Computed values

HSE06 run on trigonal GaK2O2F [P-3m1] finished: V/N = 13.5 Å³/atom
MACE-MPA-0 (machine-learned potential) run on tetragonal GaAsS4 [I-4], at 1.5 GPa finished: V/N = 23.7 Å³/atom
r²SCAN run on Nb2CSb MAX phase [P63/mmc] finished: V/N = 16.0 Å³/atom
SevenNet-l3i5 (machine-learned potential) run on tetragonal AuNbTiHf [P4mm] (remark: doubtful: it relaxed to a cell whose proportions differ from the given one's by over 8%) finished: V/N = 18.9 Å³/atom
PBEsol run on orthorhombic Si6C3SnGe2 [Fmm2] finished: V/N = 17.0 Å³/atom
HISS run on rhombohedral ordered GeS0.8Te0.2 [R-3m] finished: V/N = 20.9 Å³/atom
r²SCAN run on tetragonal AuRh5 [P4/mmm] finished: V/N = 14.4 Å³/atom
rMS-RPBEl run on tetragonal CuTi3 [P4/mmm] finished: V/N = 15.9 Å³/atom [lab value: volume = 15.53 Å³/atom (diffraction)]
HSE06 run on tetragonal Ag4Mg2Sr [I4/mmm] finished: V/N = 21.9 Å³/atom
r2SCAN+rVV10 run on trigonal GaPSiTe [P3m1] finished: V/N = 25.0 Å³/atom
PBEsol run on cubic perovskite BaNbO3 [Pm-3m] finished: V/N = 13.5 Å³/atom [lab value: volume = 13.18 Å³/atom (diffraction)]
r2SCAN+D3(BJ)-ATM run on tetragonal AlGaBaTe4 [P4/nbm] finished: V/N = 35.0 Å³/atom
r2SCAN+SOC run on trigonal Hf3C2 [P-3m1] finished: V/N = 14.8 Å³/atom
rev-vdW-DF2 run on tetragonal CuNaC2 [P4/mmm] finished: V/N = 17.1 Å³/atom
vdW-DF-cx run on Ba2PtCuN [P4/mmm] finished: V/N = 24.5 Å³/atom
r2SCAN+SOC run on rhombohedral Sn2CdPb2S5 [R-3m] finished: V/N = 24.4 Å³/atom
HSEsol run on tetragonal Sn2CuAg [P4/mmm] finished: V/N = 19.5 Å³/atom
PET-OMat-S (machine-learned potential) run on hexagonal TiBaAs2 [P63/mmc] finished: V/N = 25.1 Å³/atom
LDA run on cubic MnTe [F-43m] finished: V/N = 29.9 Å³/atom [lab value: MnTe (P63/mmc): volume = 25.20 Å³/atom (diffraction)]
SG4 run on rhombohedral TlRb2KCl6 [R-3] finished: V/N = 33.3 Å³/atom
rVV10 run on hexagonal HfWS4 [P-6m2] finished: V/N = 20.4 Å³/atom
PET-OMAD-S (machine-learned potential) run on cubic WHf3C4 [Pm-3m] finished: V/N = 11.6 Å³/atom
PBEsol+D3 run on monoclinic SrNa2Br4 [C2/m] finished: V/N = 30.5 Å³/atom
r²SCAN run on tetragonal NiCuP [P4/nmm] finished: V/N = 12.0 Å³/atom
r²SCAN run on cubic MnSTe [F-43m] finished: V/N = 19.3 Å³/atom
SG4 run on Nb [Im-3m], +2% biaxial strain in the (001) plane finished: V/N = 17.8 Å³/atom [lab value: unstrained Nb (Im-3m): volume = 18.07 Å³/atom (diffraction)]
r²SCAN run on monoclinic SbTe3Se2 [Pm] finished: V/N = 30.7 Å³/atom
PBEsol run on monoclinic GaAlTe3 [Cc], +2% biaxial strain in the (100) plane finished: V/N = 32.0 Å³/atom
PBE0 run on CsI2 [C2/m] finished: V/N = 59.6 Å³/atom
mBEEF run on Y3GeTeSe [C2] finished: V/N = 26.5 Å³/atom
HISS+SOC run on monoclinic TiHf2Te3H6 [Cm] finished: V/N = 13.2 Å³/atom
rigid-ion Morse (force field) run on alpha-quartz GeO2 [P3121], +1.6% uniaxial strain along [1-100] finished: V/N = 17.0 Å³/atom [lab value: unstrained GeO2 (P3121): volume = 13.54 Å³/atom (298 K, diffraction)]